First-principles data

ReNbS$_4$, 2D sheet by SevenNet-0 (machine-learned potential) (remark: without LO-TO splitting) => ω$_{max}$(Γ) 385 1/cm
ordered Ta$_{0.5}$Nb$_{0.5}$P (Imm2), biaxially strained by +3% in the (100) plane, cell otherwise fixed by PBEsol (remark: without LO-TO splitting) => ω$_{max}$(Γ) 370 1/cm
WSeTe (P$\bar{6}$m2), biaxially strained by -0.5% in the (0001) plane by rev-vdW-DF2 (remark: without LO-TO splitting) => ω$_{max}$(Γ) 289 1/cm
ordered BaHf$_{0.5}$Zr$_{0.5}$O$_3$ (Fm$\bar{3}$m), constrained to the Ba$_2$ZrTiO$_6$ lattice by LDA (remark: without LO-TO splitting) => ω$_{max}$(Γ) 913 1/cm
WSSe (P$\bar{3}$m1), ε = +1.5% along [11$\bar{2}$0], all other strain components zero by GFN1-xTB (tight binding) (remark: without LO-TO splitting) => ω$_{max}$(Γ) 422 1/cm; vs lab value: WSSe (Janus 2H-type monolayer, P3m1): highest zone-centre phonon 420 cm⁻¹ (monolayer, 298 K, Raman)
ordered AlP$_{0.5}$Sb$_{0.5}$ (R3m), at 8 gigapascals by PBEsol (remark: without LO-TO splitting) => ω$_{max}$(Γ) 463 1/cm
MoNb$_3$S$_5$Se$_3$ (Cm) by GFN1-xTB (tight binding) (remark: doubtful: it relaxed to a cell whose proportions differ from the given one's by over 8%; without LO-TO splitting) => ω$_{max}$(Γ) 333 1/cm
ordered Mg$_{0.8}$Zn$_{0.2}$O (I4/mmm) by MACE-MPA-0 (machine-learned potential) (remark: without LO-TO splitting) => ω$_{max}$(Γ) 558 1/cm
Sc8InGaAl2N12 (P-1), -3% biaxial strain in the (001) plane by PBE (remark: without LO-TO splitting) => ω$_{max}$(Γ) 726 1/cm
SrSn2As2 (R-3m), +0.8% biaxial strain in the (0001) plane by PBEsol (remark: without LO-TO splitting) => ω$_{max}$(Γ) 185 1/cm
Ga2CS (R3m), +1% uniaxial strain along [0001] by PBEsol (remark: without LO-TO splitting) => ω$_{max}$(Γ) 630 1/cm
rock-salt titanium nitride (Fm$\bar{3}$m), biaxially strained by -1.5% in the (001) plane by AM05 (remark: without LO-TO splitting) => ω$_{max}$(Γ) 581 1/cm
zirconium silicate (ZrSiO$_4$) (F$\bar{4}$3m), at 5 gigapascals by PET-OMat-S (machine-learned potential) (remark: without LO-TO splitting) => ω$_{max}$(Γ) 1111 1/cm; vs lab value: ZrSiO4 (zircon, tetragonal, I41/amd) at ambient pressure: highest zone-centre phonon 1008 cm⁻¹ (Raman spectroscopy)
ilmenite NaSbO3 (R-3), +1.2% biaxial strain in the (0001) plane by PET-OMAD-S (machine-learned potential) (remark: without LO-TO splitting) => ω$_{max}$(Γ) 615 1/cm
SnTiBa$_2$O$_6$ (Fm$\bar{3}$m), at 2 gigapascals by PBEsol (remark: without LO-TO splitting) => ω$_{max}$(Γ) 761 1/cm
MgGeN2 (R3m) by AM05 (remark: without LO-TO splitting) => ω$_{max}$(Γ) 807 1/cm